compound; symmetry; case; method; remark; result; measured
zinc metavanadate (ZnV2O6); C2, monoclinic; -; DFT-PBEsol; -; volume per atom 13.0 Å3/atom; volume = 11.07 Å³/atom (diffraction)
NbSSe; -; sheet; DFT-PBEsol; without LO-TO splitting; maximum zone-center phonon frequency (no LO-TO splitting) 372 cm-1; -
LiCaAlP2; Pmmm, orthorhombic; under biaxial strain of -0.75% in the (001) plane; DFT (LDA); doubtful: it relaxed to a cell whose proportions differ from the given one's by over 8%; "N(E) within ~0.2 eV of EF 0.454 states/eV per atom; strain energy Es 1.143 meV atom⁻¹; mean in-plane stress σ∥ (positive = tensile) -0.720 GPa"; -
La2ScNb; Pmm2, orthorhombic; -; DFT-PBE; doubtful; ⟨vF⟩ 2.441 10⁵ m/s; -
Sr2ZnMoO6; Fm-3m; -; HSE06@PBE; -; calculated direct band gap 4.088 eV; -
TiVSi2; Cmmm, orthorhombic; -; PET-MAD-S 1.6 (machine-learned potential); -; "G_VRH 65.51 GPa; Hill Young's modulus EH 171.0 GPa; νH 0.305; aggregate compressional wave velocity VP 7.022 km s⁻¹; speed of sound (shear waves, polycrystal) 3.719 km s⁻¹; Debye temperature derived from elastic moduli 518.7 K"; -
Cd5S2Se2Te; I4mm; -; PET-MAD-S 1.6 (machine-learned potential); -; formation energy -0.62 eV per atom; -
Al5GaN6; P31m; -; DFT-PBE; -; "volumetric mass density 3.689 g/cm³; ⟨dNN⟩ 1.907 Å; lattice parameter a 5.444 Å; unit cell dimension c 5.063 Å; average of the 4 shortest interatomic distances from the N site 1.917 Å"; -